Benchmark for C3H2AgN3O2 (P21/c)

### Volume
| source | value | notes |
|---|---|---|
| r²SCAN+rVV10 | 11.01 Å³/atom | calculated |
| expt. | 11.56 Å³/atom | 120 K, diffraction |